First-principles data

| Crystal | Symmetry | Case | lab value | Theory | Atomic volume [Å³ per atom] |
|---|---|---|---|---|---|
| orthorhombic HfCdTlF7 | #63 | - | - | r2SCAN | 16.0 |
| CaPtF6 | R-3 | - | volume 14.64 Å³/atom (diffraction) | r2SCAN | 14.7 |
| tetragonal FeY2 | #140 | ISPIN = 1 | - | PBE | 23.3 |
| tetragonal CaHBr | #129 | - | volume 19.62 Å³/atom (diffraction) | r2SCAN | 20.2 |
| orthorhombic Rh2PrB2 | #70 | - | - | r2SCAN | 14.9 |
| orthorhombic Yb3KSi5 | #63 | ISPIN = 1 | - | r²SCAN+rVV10 | 22.2 |
| rhombohedral Y3S2F5 | #166 | - | - | r2SCAN | 17.6 |
| Ca2PI | R-3m | - | volume 29.75 Å³/atom (diffraction) | r²SCAN+rVV10 | 29.2 |
| tetragonal GaCuCl4 | #112 | - | - | r2SCAN | 53.9 |
| trigonal ZnCu3Te4 | #164 | - | - | PBE | 27.6 |
| trigonal BaSi2 | #164 | - | volume 25.20 Å³/atom (diffraction) | PBE | 25.5 |
| tetragonal Ni2SrSi2 | #139 | - | - | r2SCAN | 16.7 |
| Pd4ZnGa2Al | P4/mmm | - | - | PBE | 14.7 |
| orthorhombic Ta3BSb | #63 | ISPIN = 1 | - | r²SCAN+rVV10 | 16.8 |
| trigonal AlLaI | #164 | - | - | vdW-DF-cx | 32.8 |
| rhombohedral NbInMg2O6 | #146 | - | - | r²SCAN+rVV10 | 11.1 |
| CaMgF4 | C2/c | - | - | r2SCAN | 12.2 |
| rhombohedral ZnPbF6 | #148 | - | volume 13.86 Å³/atom (diffraction) | r²SCAN+rVV10 | 13.2 |
| monoclinic Y2PoO2 | #15 | - | - | HSE06 | 19.9 |
| rhombohedral ZnBa2TeO6 | #166 | - | - | r2SCAN | 14.1 |
| cubic Mg2La | #227 | - | volume 28.27 Å³/atom (diffraction) | LDA | 26.2 |
| hexagonal InCsO2 | #194 | - | - | r²SCAN+rVV10 | 16.7 |
| tetragonal NiLa2Sb4 | #115 | - | - | r2SCAN | 27.7 |
| rhombohedral Y2GeI2 | #166 | - | - | rev-vdW-DF2 | 32.1 |